Computed values

SnGe3Se8 [C2] by GGA-PBEsol → calculated largest spacing between adjacent energy levels near the Fermi level 1.265 eV, calculated gap between the highest occupied and lowest unoccupied levels 1.265 eV
lead(II) titanate [P2_1/m, No. 11], Bi-for-Pb substitution (BiPb), 1 out of 6 by HSE → calculated largest spacing between adjacent energy levels near the Fermi level 2.319 eV, calculated gap between the highest occupied and lowest unoccupied levels 1.302 eV, total magnetization of the cell 1 Bohr magnetons, max. atomic spin moment ms 0.177 Bohr magnetons
KO2Cl [Cmcm, No. 63], P-for-O substitution (PO), dopant: P, 12.5% by evGW0@r2SCAN → calculated largest spacing between adjacent energy levels near the Fermi level 3.472 eV, calculated gap between the highest occupied and lowest unoccupied levels 3.472 eV
MoSTe [Pnma, No. 62] by DD-r2SCANH → calculated largest spacing between adjacent energy levels near the Fermi level 1.234 eV, calculated gap between the highest occupied and lowest unoccupied levels 1.234 eV
MgZn6O7 [Imm2], neutral Zn vacancy (site 2 of 3), 28-atom cell by HSE → calculated largest spacing between adjacent energy levels near the Fermi level 1.537 eV, calculated gap between the highest occupied and lowest unoccupied levels 0.299 eV, total magnetization of the cell 2 Bohr magnetons, max. atomic spin moment ms 0.428 Bohr magnetons
CaPb4S5 (calcium lead sulfide) [I4/m, No. 87], Ga-for-Pb substitution (GaPb), 1 out of 12 by vdW-DF2 (remark: doubtful) → calculated largest spacing between adjacent energy levels near the Fermi level 0.946 eV
Na-Sr-Sn compound Na10SrSn12 [I-43m, No. 217], Pb-for-Sn substitution (PbSn), 1 out of 24 by r²SCAN → calculated largest spacing between adjacent energy levels near the Fermi level 0.896 eV, calculated gap between the highest occupied and lowest unoccupied levels 0.896 eV
AgGaSeTe [I2_12_12_1, No. 24] by HSE → calculated largest spacing between adjacent energy levels near the Fermi level 1.288 eV, calculated gap between the highest occupied and lowest unoccupied levels 1.288 eV
InMoO4F [C2/m] by r2SCAN0 → calculated largest spacing between adjacent energy levels near the Fermi level 6.660 eV, calculated gap between the highest occupied and lowest unoccupied levels 6.660 eV
InGa2Al3Sb6 (indium gallium aluminum antimonide) [Cm, No. 8], Ge-for-Ga substitution (GeGa) (site 2 of 2), 1 out of 6 by r2SCAN+rVV10 → calculated largest spacing between adjacent energy levels near the Fermi level 0.452 eV, calculated gap between the highest occupied and lowest unoccupied levels 0.000 eV
Ca4Sn3GeN8 [R-3m, No. 166], neutral Ca-site vacancy (VCa) (site 1 of 2), supercell of 32 atoms by MS-B86bl → calculated largest spacing between adjacent energy levels near the Fermi level 1.778 eV, calculated gap between the highest occupied and lowest unoccupied levels 0.000 eV
α-OsP4 [P21/c] by LDA → calculated largest spacing between adjacent energy levels near the Fermi level 0.633 eV, calculated gap between the highest occupied and lowest unoccupied levels 0.633 eV; vs measured: band gap = 0.4 eV (r, CdP4 type, powder, 300 to 500 K, thermal gap, twice the resistivity activation energy, resistivity vs temperature)
BiNbO4 [P-1] by DD-r2SCANH → calculated largest spacing between adjacent energy levels near the Fermi level 4.074 eV, calculated gap between the highest occupied and lowest unoccupied levels 4.074 eV; vs measured: band gap = 3.36 eV (powder, diffuse reflectance)
La3NbO7 [Pnma], Eu substituting for La (6-fold site), 1 in 12 by HSE (remark: doubtful) → calculated largest spacing between adjacent energy levels near the Fermi level 3.333 eV; vs measured: undoped La3NbO7 (phase not stated): band gap = 3.9 eV (powder)
Ga3Al2As5 (gallium aluminum arsenide) [I-4m2, No. 119], Zn-for-Ga substitution (ZnGa) (site 2 of 2), 1 out of 9 by HSE → calculated largest spacing between adjacent energy levels near the Fermi level 1.655 eV, calculated gap between the highest occupied and lowest unoccupied levels 0.000 eV; vs measured: Al0.40Ga0.60As (alloy, F-43m): band gap = 1.92 eV (film, 296 K, band-edge photoluminescence peak energy, composition by AES)
Rb2PdP2 (rubidium palladium phosphide) [Cmcm, No. 63], neutral P self-interstitial (P_i), supercell of 30 atoms by LDA (remark: doubtful) → calculated largest spacing between adjacent energy levels near the Fermi level 0.340 eV
SnF3 [Fm-3m], Pb substituting for Sn (site 2 of 2), 1 in 8 by optB88-vdW → calculated largest spacing between adjacent energy levels near the Fermi level 2.566 eV, calculated gap between the highest occupied and lowest unoccupied levels 2.566 eV
InGaN2 [Amm2], neutral N vacancy (site 3 of 5), 32-atom cell by HSE → calculated largest spacing between adjacent energy levels near the Fermi level 2.221 eV, calculated gap between the highest occupied and lowest unoccupied levels 0.000 eV; vs measured: In0.5Ga0.5N (alloy, wurtzite, P63mc): band gap = 1.75 eV (film, 295 K, optical absorption)
In2Ga3Al3P8 [Pm], Ge substituting for In (site 1 of 2), 1 in 4 by HSE → calculated largest spacing between adjacent energy levels near the Fermi level 1.252 eV, calculated gap between the highest occupied and lowest unoccupied levels 0.000 eV
pseudobrookite-type dialuminium titanium pentaoxide, C-for-O substitution (CO) (next to 3 Al and 1 Ti), 1 out of 30 by HISS → calculated largest spacing between adjacent energy levels near the Fermi level 3.734 eV, calculated gap between the highest occupied and lowest unoccupied levels 3.734 eV, total magnetization of the cell 2 Bohr magnetons, max. atomic spin moment ms 1.041 Bohr magnetons
RhTeBr, free-standing 2D crystal by HISS → calculated largest spacing between adjacent energy levels near the Fermi level 2.462 eV, calculated gap between the highest occupied and lowest unoccupied levels 2.462 eV
YAgS2 [P-421m], neutral Y vacancy, 32-atom cell by HSE (remark: doubtful: the moment doesn't fit the electron count, so bands are partly filled on this k-mesh) → calculated largest spacing between adjacent energy levels near the Fermi level 1.917 eV, calculated gap between the highest occupied and lowest unoccupied levels 0.000 eV, total magnetization of the cell 2.75 Bohr magnetons, max. atomic spin moment ms 0.219 Bohr magnetons
M-type lutetium orthotantalate, Li-for-Ta substitution (LiTa), 1 out of 4 by CAM-B3LYP (remark: doubtful) → calculated largest spacing between adjacent energy levels near the Fermi level 5.609 eV
Na3NbS2Se2 [Fmm2, No. 42], neutral antisite Nb on the Na sublattice (NbNa) (14-fold site), supercell of 32 atoms by HSE → calculated largest spacing between adjacent energy levels near the Fermi level 0.948 eV, calculated gap between the highest occupied and lowest unoccupied levels 0.913 eV, total magnetization of the cell 2 Bohr magnetons, max. atomic spin moment ms 1.067 Bohr magnetons
InGa6As7 (indium gallium arsenide) [Cm, No. 8] by r²SCAN → calculated largest spacing between adjacent energy levels near the Fermi level 0.492 eV, calculated gap between the highest occupied and lowest unoccupied levels 0.492 eV
SrInP [P3m1] by HSE → calculated largest spacing between adjacent energy levels near the Fermi level 0.967 eV, calculated gap between the highest occupied and lowest unoccupied levels 0.967 eV
Al7P3As4 [R3m, No. 160] by HSE → calculated largest spacing between adjacent energy levels near the Fermi level 2.032 eV, calculated gap between the highest occupied and lowest unoccupied levels 2.032 eV
Sr2SbSnP [P-1, No. 2] by HSE → calculated largest spacing between adjacent energy levels near the Fermi level 0.885 eV, calculated gap between the highest occupied and lowest unoccupied levels 0.885 eV
CuSiO3 [Pmma], Sc substituting for Cu, 25% Sc by rVV10 (remark: not the ground state; doubtful: the moment doesn't fit the electron count, so bands are partly filled on this k-mesh) → calculated largest spacing between adjacent energy levels near the Fermi level 0.983 eV, calculated gap between the highest occupied and lowest unoccupied levels 0.000 eV; vs measured: undoped CuSiO3 (dehydrated dioptase, R-3): band gap = 3.52 eV (powder, 300 K, UV-VIS reflectance)
In2GaN3 (indium gallium nitride) [Cc, No. 9], Al-for-Ga substitution (AlGa), 1 out of 6 by LDA → calculated largest spacing between adjacent energy levels near the Fermi level 0.494 eV, calculated gap between the highest occupied and lowest unoccupied levels 0.494 eV
Li8PtO6 [R-3] by DD-r2SCANH → calculated largest spacing between adjacent energy levels near the Fermi level 5.425 eV, calculated gap between the highest occupied and lowest unoccupied levels 5.425 eV
PbCd3Se2Te2 [Cm, No. 8], Sb-for-Se substitution (SbSe) (4-fold site), 1 out of 8 by DD-RSH-CAM (remark: doubtful: a missing or small moment may come from starting with too little spin, or none) → calculated largest spacing between adjacent energy levels near the Fermi level 0.660 eV, calculated gap between the highest occupied and lowest unoccupied levels 0.000 eV, total magnetization of the cell 0.000 Bohr magnetons, max. atomic spin moment ms 0.000 Bohr magnetons